Computed values

We ran GGA-PBEsol on NiCo<sub>3</sub>Si<sub>8</sub> [Pm-3m] (remark: doubtful) and found that its electronic density of states near the Fermi level (within about 0.4 eV) is 0.299 states/eV per atom.

When Ga<sub>3</sub>Pd<sub>2</sub>La [P6/mmm] ((10-10) biaxial strain, ε<sub>∥</sub> = +2.4%, ε<sub>⊥</sub> = 0) is calculated with CHGNet 0.3.0 (machine-learned potential), the strain-induced change in total energy is 13.04 meV per atom and the average in-plane stress (tensile positive) is 4.338 GPa.

We ran PBE+D3(BJ) on BiZn<sub>2</sub>Br [R3m] (remark: without LO-TO splitting) and found that its maximum zone-center phonon frequency (no LO-TO splitting) is 196 1/cm.

When AlScO<sub>3</sub> [Cm] is calculated with r2SCAN meta-GGA (remark: doubtful), the hole eff. mass (directional harmonic avg.) is 1.708 m₀.

We ran r2SCAN meta-GGA on Nb<sub>2</sub>Pd<sub>3</sub>Se<sub>8</sub> [Pbam] ((001) biaxial strain, ε<sub>∥</sub> = +2%, ε<sub>⊥</sub> = 0) and found that its theoretical direct band gap is 0.811 eV.

We ran HSE06@PBE on In<sub>2</sub>PBr [R3m] and found that its theoretical direct band gap is 1.777 eV.

We ran GGA-PBEsol on Sn2Al5 [I4/mmm] and found that its D<sub>calc</sub> is 4.530 g/cm^3, its average distance from each atom to its closest neighbor is 2.915 Å, its unit-cell parameter a is 3.025 Å, its c is 29.83 Å and its Sn-site bond length averaged over the 12 nearest neighbours is 3.117 Å.

We ran GGA-PBEsol on a sheet of GaS (+1.5% biaxial strain in its plane) and found that its theoretical direct band gap is 2.097 eV.

When ZnNi<sub>2</sub>Zr<sub>2</sub>Ge [Amm2] (uniaxial strain ε = -2% along [010]) is calculated with GGA-PBE, the first-shell Zr bond distance (max.) is 3.332 Å and the strain averaged over the two transverse directions is 0.560 %.

We ran SevenNet-0 (machine-learned potential) on BiSbO<sub>4</sub> [P2<sub>1</sub>/c] and found that its Hill shear modulus is 31.60 GPa, its Young's modulus E in the Hill approximation is 83.82 GPa, its isotropic Poisson ratio (VRH) is 0.326, its isotropic aggregate V<sub>P</sub> is 4.142 km/s, its polycrystalline shear wave velocity is 2.103 km/s and its Debye temperature Θ<sub>D</sub> from the average sound velocity is 282.7 K.

When Mn [Fm-3m] is calculated with PBE+SOC, the volume is 11 A^3/atom. In the lab, Mn (I-43m) shows a volume of 12.20 Å³/atom (diffraction).

When ordered Sn<sub>0.5</sub>Ge<sub>0.25</sub>Si<sub>0.25</sub> [P-4m2] is calculated with PBE+D3 (remark: without LO-TO splitting), the maximum zone-center phonon frequency (no LO-TO splitting) is 318 1/cm.

When Sn<sub>2</sub>CSi [Pmm2] is calculated with GGA-PBEsol (remark: doubtful: it includes the strain energy of another functional's geometry), the formation energy from the elements is 0.5 eV/atom.

We ran GGA-PBE on GaCu<sub>4</sub>Ni<sub>15</sub> [P4/mmm] and found that its maximum site-projected spin moment is 0.530 μ_B.

When GaAlPSb [P3m1] is calculated with MACE-MPA-0 (machine-learned potential), the lowest optical-branch frequency at the BZ center (negative for an imaginary mode) is 40.97 1/cm.

We ran GGA-PBEsol on Fe2CoNi [P4/mmm] and found that its volume is 11 A^3/atom.